Mg2In2O5 (No. 194) was studied in MACE-MPA-0 (machine-learned potential), where its B0 equals 122 GPa. Within TPSS, PdNiSi (No. 129) is found to have a mean density of states in a window of roughly ±0.2 eV centred on EF of 0.137 states/eV per atom. Within GGA-PBEsol, Mn5Pt (No. 65) is found to have a mean density of states in a window of roughly ±0.4 eV centred on EF of 0.998 states/eV per atom and a highest spin magnetic moment among all atomic sites of 2.526 Bohr magnetons. Within HSE06, Au4Ag2Cd3 (No. 12) ((010)-plane biaxial strain: -2.4%, cell clamped out of plane) is found to have a theoretical energy band gap of 0.00 eV. C6H16O14 (P-1) (at 0.5 GPa) was studied in rVV10, where its cell volume per atom equals 7.3 Å³ per atom. In experiments on C6H16O14 (P-1) at ambient pressure, the volume is 7.50 Å³/atom (295 K, diffraction). Within GGA-PBEsol, Sn5S2Se2Te (No. 160) (at 0.5 GPa) is found to have a lattice parameter a of 4.189 Å, a c lattice constant of 51.04 Å, a theoretical density of 6.056 g/cm^3, an average nearest-neighbor distance of 2.934 Å, a minimum first-shell distance around Sn of 2.880 Å and a maximum distance from Sn to its first-shell neighbors of 3.107 Å. Within r²SCAN, CrGa (No. 129) is found to have a mean density of states in a window of roughly ±0.2 eV centred on EF of 0.454 states/eV per atom, a mean magnitude of the group velocity on the Fermi surface of 3.932 10⁵ m/s, a Hill shear modulus of 88.38 GPa, a Hill-averaged Young's modulus of 226.1 GPa, a C11 of 285.2 GPa and a C12 of 115.1 GPa. Within GGA-PBEsol, H-type La2Si2O7 (ε_[010] = +1.6%, uniaxial) is found to have a static dielectric constant ε0 of 15.4. Within DD-RSH-CAM, Be2F3I (No. 8) (ε_[010] = +1%, uniaxial) is found to have a theoretical minimum direct band gap of 8.501 eV. Within r²SCAN, AlBiSe (Cmc21) is found to have a formation enthalpy of -0.48 eV per atom. Ag4Cd2SnGeS8 (No. 6) (at 4.5 GPa) was studied in r2SCAN0, where its theoretical minimum direct band gap equals 2.654 eV. Within rev-vdW-DF2, cinnabar-type HgSe is found to have a theoretical energy band gap of 0.59 eV. As measured, HgSe (F-43m) has a band gap of 0.0 eV (zero-gap material). Within rev-vdW-DF2, HgGaBr4 (P-1) is found to have a formation enthalpy of -0.90 eV per atom. Within LAK, CaPt2GaPb (No. 129) (under biaxial strain of -1.6% in the (001) plane) is found to have a theoretical energy band gap of 0.00 eV. Bi4SeSTe4 (No. 12) (C2/m-type order, 67% pairs of dissimilar atoms) was studied in LDA (remark: doubtful: it includes the strain energy of another functional's geometry), where its formation enthalpy equals -0.26 eV per atom. Within GGA-PBEsol, Ti5WFe4 (No. 123) (at 4 GPa) is found to have a mean density of states in a window of roughly ±0.2 eV centred on EF of 0.463 states/eV per atom, a Hill shear modulus of 87.08 GPa, a Hill-averaged Young's modulus of 231.1 GPa, a C11 of 370.2 GPa, a C12 of 153.4 GPa and a C13 of 153.2 GPa. InBi (No. 123) (at 4 GPa) was studied in BLYP, where its mean density of states in a window of roughly ±0.2 eV centred on EF equals 0.557 states/eV per atom. Al4Zr2C5 (R-3m) (+1.5% biaxial strain in the (10-10) plane) was studied in GGA-PBEsol, where its cell volume per atom equals 12.2 Å³ per atom. When unstrained Al4Zr2C5 (R3m) is measured, the volume is 11.86 Å³/atom (diffraction). RbLiCuSe2 (No. 119) was studied in HSE06, where its theoretical energy band gap equals 0.00 eV. LaAsSb (P4/nmm) was studied in PBEsol+SOC, where its mean density of states in a window of roughly ±0.4 eV centred on EF equals 0.681 states/eV per atom. Pt2Ni3Sn4 (P3m1) was studied in HSE06, where its theoretical energy band gap equals 0.00 eV. YPd5Al4 (No. 123) (ε_[100] = -1.5%, uniaxial) was studied in GGA-PBEsol, where its mean density of states in a window of roughly ±0.2 eV centred on EF equals 0.401 states/eV per atom. Within HSE06, Ta3TiC2Ge2 (No. 156) is found to have a formation enthalpy of -0.68 eV per atom. Hf4Ru2NiGa (No. 166) was studied in r²SCAN, where its formation enthalpy equals -0.55 eV per atom. CuGa4MnSe8 (No. 160) (under biaxial strain of +3% in the (0001) plane) was studied in GGA-PBEsol, where its theoretical energy band gap equals 0.00 eV. Within LDA, cinnabar-type CdTe (+4.5% shear, axes [11-20] and [1-100]) is found to have a theoretical minimum direct band gap of 0.732 eV. In the lab, unstrained CdTe (F-43m) shows a band gap of 1.5 eV (bulk). Ti6MoWFe4 (No. 139) was studied in LDA, where its mean density of states in a window of roughly ±0.4 eV centred on EF equals 0.754 states/eV per atom. InAlPAs (No. 156) (ε_[1-100] = -3%, uniaxial) was studied in GGA-PBEsol (remark: doubtful), where its electron band mass equals 0.36 m_e. CdSn4S2Te3 (No. 139) was studied in r²SCAN, where its mean density of states in a window of roughly ±0.2 eV centred on EF equals 0.215 states/eV per atom. Ni2CuSn4 (No. 166) (under biaxial strain of +1% in the (0001) plane) was studied in PET-OMAD-S (machine-learned potential), where its strain energy Es equals 1.670 meV atom⁻¹ and its mean biaxial stress (tension positive) equals 1.437 GPa. Within r²SCAN, LiTiPtGa (No. 216) is found to have an electron band mass of 0.76 m_e. Mn5B2 (C2/c) (+2% uniaxial strain along [010]) was studied in r²SCAN, where its cell volume per atom equals 11.3 Å³ per atom.